First-principles data

compound, space group, case, experimental value, theory, remark, result
Li7TaO6, R3, "S_O (6-fold site), site fraction 1/24", -, HSE, -, computed widest DOS gap near the Fermi level EF 5.118 eV; computed HOMO-LUMO gap 5.118 eV
IrCoAl2, -, "(110) film, roughly 10 Å in thickness, outermost Al sites occupied by Ge", -, GGA-PBEsol, -, average distance from each atom to its closest neighbor 2.458 Å; distance between the outermost atomic planes 8.764 Å; substituent–host nearest-neighbor distance in the film 2.424 Å
Pt6Ag3AuCu4, P1, -, -, HSE, doubtful: it includes the strain energy of another functional's geometry, ΔH_mix relative to Pt3Ag2Cu2 (C2/m) and Pt3Au2Cu2 (C2/m) -2.202 meV atom⁻¹
Ti8C4O3, C2/m, "Si_C (site 3 of 3), site fraction 1/8", -, HSE, -, energy of substitution 4.1 eV
NbWCl8, C2, -, -, r²SCAN+D3(BJ), -, computed band-gap energy 0.0 eV
Sc2Zn3Ge, Fmmm, -, -, vdW-DF-C09, -, volume 17 A^3/atom
PtGe2, Fm-3m, -, PtGe2 (Pnnm): volume = 17.39 Å³/atom (diffraction), optB88-vdW, -, volume 19 A^3/atom
V2WMoS8, P3m1, -, -, r²SCAN+D3(BJ), -, average DOS within approximately ±0.4 eV of the Fermi level 0.155 states/eV per atom; degree of spin polarisation around EF -52.29 %; maximum atom-resolved spin moment 0.950 μB
BaAuO2, P63/mmc, "(11-20) surface, 10.5 Å film", -, WC, "doubtful: a missing or small moment may come from starting with too little spin, or none", average DOS within approximately ±0.2 eV of the Fermi level 1.561 states/eV per atom
Fe2Pd5, C2/c, "(001) surface, 10.5 Å film", -, GGA-PBEsol, -, average distance from each atom to its closest neighbor 2.551 Å; film thickness measured between the outermost atomic centers 9.654 Å; minimum interatomic distance 2.437 Å
Nb2Ge, I4/mcm, "Zr_Nb, site fraction 1/16", -, GGA-PBEsol, -, average DOS within approximately ±0.4 eV of the Fermi level 0.702 states/eV per atom
FeCoPtNi, I-4m2, -, -, HISS, -, computed band-gap energy 0.0 eV
Nb2Sn2Te5SSe2, Cm, -, -, rev-vdW-DF2, doubtful: it includes the strain energy of another functional's geometry, ΔHf -0.4 eV per atom
VOBr2, Immm, "sheet, 2L", -, TM, -, conduction band minimum below the vacuum level 6.1 eV
Sc2ZrGaN, P4/mmm, "neutral V_Sc, 30-atom cell, chemical potentials of the pure elements", -, HSE, doubtful: it includes the strain energy of another functional's geometry, E_form 1.7 eV
Sr4SiGe3F4, Pm, -, -, DFT-LDA, doubtful: it includes the strain energy of another functional's geometry, ΔH_mix relative to SrGeF (R-3m) and SrSiF (R-3m) 1.637 meV atom⁻¹
WMo2SnS8, P3m1, -, -, HSEsol, -, average DOS within approximately ±0.4 eV of the Fermi level 0.022 states/eV per atom
RbMgAgTe2, I-4m2, "(100) surface plane, 13.4 Å thick film", -, HSE, -, average distance from each atom to its closest neighbor 2.981 Å; minimum interatomic distance 2.720 Å
ZrTe, -, "neutral Zr-on-Te antisite in a sheet, 36-atom cell", -, r²SCAN, doubtful, total spin magnetic moment of the cell 2.001 μB
HfCo2Al5, I4/mmm, -, -, GGA-PBEsol, -, bulk modulus K 136 GPa
CoO8Cl2, R-3, "sheet, 2L", -, HSE, -, directional harmonic mean hole mass ⟨1/mh*⟩⁻¹ 3.765 m₀; maximum atom-resolved spin moment 2.719 μB
Ta4WC2N3, Cm, "neutral V_Ta (next to 4 C and 2 N), 30-atom cell, chemical potentials of the pure elements", -, mBEEF, doubtful: it includes the strain energy of another functional's geometry, E_form 5.2 eV
Sn2Si3Ge2C, Pm, -, -, N12, -, volume 21 A^3/atom
ZrIrPtZn, I-4m2, "(100) surface plane, 8.2 Å thick film", -, r²SCAN, -, average distance from each atom to its closest neighbor 2.700 Å; film thickness measured between the outermost atomic centers 6.750 Å; minimum interatomic distance 2.640 Å
Ta6AgAu3, Amm2, -, -, r²SCAN, -, calculated density 16.90 g/cm^3; average distance from each atom to its closest neighbor 2.823 Å; length of lattice vector a 4.772 Å; cell length b 4.772 Å; c 15.40 Å; mean interatomic distance between silver and its 14 nearest neighbouring atoms 3.026 Å
WIr2Co, Amm2, "neutral V_W (site 2 of 2), 32-atom cell, chemical potentials of the pure elements", -, r²SCAN, doubtful, E_form 3.0 eV
Pt12AuSb3, P4/mmm, "neutral Sb_i, 32-atom cell, chemical potentials of the pure elements", -, GGA-PBEsol, doubtful: the cell's symmetry or starting geometry may have kept it from a lower structure, E_form 7.2 eV
Li2O, Pnma, "Cd substituting for Li (3-fold site), 1 in 32", -, r²SCAN, -, energy of substitution 5.0 eV
orthorhombic CuGeO3, Pmma, "Te_Cu, site fraction 1/8", -, rVV10, not the ground state, total spin magnetic moment of the cell 7 μB; maximum atom-resolved spin moment 0.608 μB
ScFe4Ga4Al4, I4/mmm, "Tl_Al, 6.25% Tl substitution", -, GGA-PBEsol, -, length of lattice vector a 8.509 Å; c 5.015 Å; average distance from the dopant site to its 12 nearest neighbors 2.796 Å; volume change per atom 1.368 %
Li8SO3, Pm-3m, -, -, AM05, -, ΔHf -1.6 eV per atom
Sc3HfC2Sb2, P3m1, "Ti substituting for Sc (site 2 of 3), 1 in 12", -, r²SCAN, -, length of lattice vector a 3.404 Å; c 14.02 Å; average distance from the dopant site to its 3 nearest neighbors 2.162 Å; volume change per atom -1.263 %